DFT results

aluminium by PBEsol => volume 16 Å³/atom; vs experimental value: volume 16.60 Å³/atom (diffraction)